According to r2SCAN+U, monoclinic KMnF4·H2O in C2/c, #15 has an energy above hull of 3 meV/atom and a density of 2.93 g/cm³.
According to r2SCAN, rock-salt HgSe in Fm-3m (remark: metallic, and in good metals electrons carry most of the heat) has a bulk over shear modulus of 4.03, a longitudinal sound speed of 3.02 km/s, a transverse sound speed of 1.30 km/s, a mean sound speed of 1.47 km/s, a Debye temperature of 153 K and a minimum lattice thermal conductivity of 0.38 W/(m K). Measurements on HgSe (F-43m) find a Debye temperature of 151 K (from elastic constants, 10 MHz pulse-echo elastic constants).
At the r2SCAN level, orthorhombic Pd8AuSi2 in Immm, #71 shows a states at the Fermi level per eV per atom of its element (Pd 4d) of 0.28, a states at the Fermi level per eV per atom of its element (Au 5d) of 0.21 and a states at the Fermi level per eV per atom of its element (Si 3p) of 0.34.
At the r2SCAN level, tetragonal Ce2SnO2 in I4/mmm, #139 shows an absorption of a small sphere in water (400 to 700 nm) of 29 μm²/μm³ and an absorption of a small sphere in water (700 to 1350 nm) of 9.3 μm²/μm³.
According to r2SCAN+rVV10, monoclinic La6GeS5 in C2/m, #12 has an elastic constant (C46) of 27.4 GPa.
At the r2SCAN+U level, ZnMnTeO6 in P-31c shows an electrons per atom (filled shells, Te 5p) of 1.2, a band centre from the valence band top (filled shells, Te 5p) of -5.47 eV, an electrons per atom (filled shells, O 2p) of 5.0 and a band centre from the valence band top (filled shells, O 2p) of -2.73 eV.
At the r2SCAN level, monoclinic AgAuZn2 in Cm, #8 shows an absorption of a small sphere in water (400 to 700 nm) of 16 μm²/μm³ and an absorption of a small sphere in water (700 to 1350 nm) of 2.5 μm²/μm³.
According to r2SCAN, orthorhombic TmCrB4 in Pbam, #55 has a field gradient Vzz (Cr) of 2.24 ×10²¹ V/m², a field gradient's asymmetry (Cr) of 0.67, a quadrupole coupling size (Cr) of 8.12 MHz and a highest NQR line (Cr) of 4.36 MHz.
According to r2SCAN + SOC, tetragonal SrPaO2N in I4/mcm, #140 has a valence spin splitting of 0.00 meV, a valence spin splitting coefficient α of 0.00 eV Å, a conduction spin splitting of 0.00 meV and a conduction spin splitting coefficient α of 0.00 eV Å.
At the r2SCAN level, monoclinic Ta5Nb2W5 in C2/m, #12 shows a mean Bader charge (Ta) of 0.43 e, a mean Bader charge (Nb) of 0.46 e and a mean Bader charge (W) of -0.61 e.
According to r2SCAN, triclinic Ir2Cu2Zn5 in P-1, #2 has a volume of 13 Å³ per atom.
At the r2SCAN shifted to the HSE06 gap level, monoclinic YAgS2 in P2/m, #10 shows a refractive index at 589 nm (at 27° from c) of 2.54, a refractive index at 589 nm (along b) of 2.63 and a refractive index at 589 nm (at 25° from a) of 2.65.
According to r2SCAN, CuAu4Zn2Sn in R-3m has a theoretical band gap with spin-orbit coupling of 0.00 eV.
According to r2SCAN, tetragonal Sr4CaMn2O6S2 in P-4m2, #115 has a site moments (Mn) of 3.24 μB.
According to r2SCAN, orthorhombic K3ErSi3O8(OH)2 in Pnma, #62 has an elastic constant (C44) of 17.1 GPa, an elastic constant (C55) of 33.9 GPa and an elastic constant (C66) of 33.4 GPa.
At the r2SCAN level, tetragonal Zr2CrZn in P4/mmm, #123 shows an absorption of a small sphere in water (400 to 700 nm) of 13 μm²/μm³ and an absorption of a small sphere in water (700 to 1350 nm) of 4.6 μm²/μm³.